Computed values

ScInO3 (space group R32) by LDA → directionally averaged hole effective mass (harmonic mean) 1.413 mₑ
MnP-type zirconium monotelluride (space group Pnma), (001) surface, 10.6 Å thick by WC → electron work function 3.8 eV
AgInSe2 (silver indium selenide) (space group P4/nmm) by PET-OMat-S (machine-learned potential) → modulus of rigidity (Hill average) 15.01 GPa, Young's modulus (Voigt–Reuss–Hill average) 41.27 GPa, c11 81.92 GPa, c12 42.67 GPa, c13 41.40 GPa, c33 78.56 GPa
GaIn2N6Sc3 (space group R3) by MACE-MPA-0 (machine-learned potential) → volume per atom 14 A^3/atom
Mo2S3SeTe4W2, 2D form by PBE (remark: doubtful) → electron affinity (EA) 4.5 eV
rhombohedral antimony selenide by MACE-MPA-0+D3(BJ) (machine-learned potential) → volume per atom 26 A^3/atom; vs observed: Sb2Se3 (Pnma): volume = 26.92 Å³/atom (diffraction)
rutile SnO2 (space group P42/mnm), (110) surface, 10.2 Å film by PBE → surface energy γ 1.0 J m-2
Co2NiSi6 (space group Immm), (110) surface, 6.1 Å thick by SevenNet-l3i5 (machine-learned potential) → surface energy γ 1.4 J m-2
HfZrO4 (HZO) (space group P21/m), (010) surface, 5.4 Å thick by HSE06@PBE → theoretical bandgap 4.9 eV
Al2CoNi (space group P4/mmm) by PBEsol → ΔHf -0.6 eV per atom
AlC2Nb3 (space group P63/mmc), neutral Al vacancy, supercell size: 48 atoms, reference: pure elements by r2SCAN → ΔEf 3.3 eV
delta′-NbN (space group P63/mmc), (10-10) surface, 7.6 Å film by LDA → average nearest-neighbor distance 2.125 Å, film thickness measured between the outermost atomic centers 6.374 Å, shortest interatomic contact 2.099 Å
AlTaO4 (aluminum tantalate) (space group I41md) by PBE → volume per atom 11 A^3/atom; vs observed: AlTaO4 (C2/m): volume = 11.73 Å³/atom (diffraction)
AlNi2Sb (space group Pmm2) by PBE → lattice parameter a 3.394 Å, b 3.459 Å, c lattice constant 5.115 Å, D_calc 7.359 g/cm³, average nearest-neighbor distance 2.467 Å, shortest interatomic contact 2.398 Å
MgO2Zn (space group P-4m2), neutral Zn vacancy, 32-site supercell by PBE+D2 → net μ_spin per cell 2 μB, largest on-site spin moment 0.289 μB
AsGa2N (space group R3m), (11-20) surface, 3.6 Å thick by r2SCAN → electron affinity (EA) 3.3 eV
α-sodium aluminate by PBE0 → theoretical bandgap 7.5 eV
Mg3P2 (space group P-3m1) by PBEsol → volume per atom 19 A^3/atom; vs observed: Mg3P2 (Pn-3m): volume = 20.75 Å³/atom (diffraction)
zinc-blende boron phosphide, Ge at the P position, substituted fraction x = 1/16 by r2SCAN → lattice parameter a 4.546 Å, mean dopant-site bond length (CN = 4) 2.056 Å, change in average atomic volume 0.915 %
zinc-blende gallium nitride (space group F-43m), (110) surface, 9.5 Å thick by LDA → theoretical bandgap 1.7 eV; vs observed: bulk GaN (zincblende, F-43m): band gap = 3.3 eV (0 K, direct)
GaIn2SSe2 (space group Cm), 2D form, layer count 2 by PBE+D3 → theoretical bandgap 1.1 eV
rock-salt calcium sulfide by PBEsol → lattice parameter a 5.631 Å, D_calc 2.683 g/cm³, average nearest-neighbor distance 2.816 Å, mean interatomic distance between sulfur and its 6 nearest neighbouring atoms 2.816 Å; vs observed: a = 5.686 Å (face-centred cubic), density = 2.58 g/cm³ (oldhamite, 298 K)
RhSn (space group P213), (001) surface, 5.1 Å thick by PBEsol → surface energy γ 1.2 J m-2
HfSe4Zr (space group I-4m2), (100) surface, 10.5 Å thick by PBEsol → theoretical bandgap 0.5 eV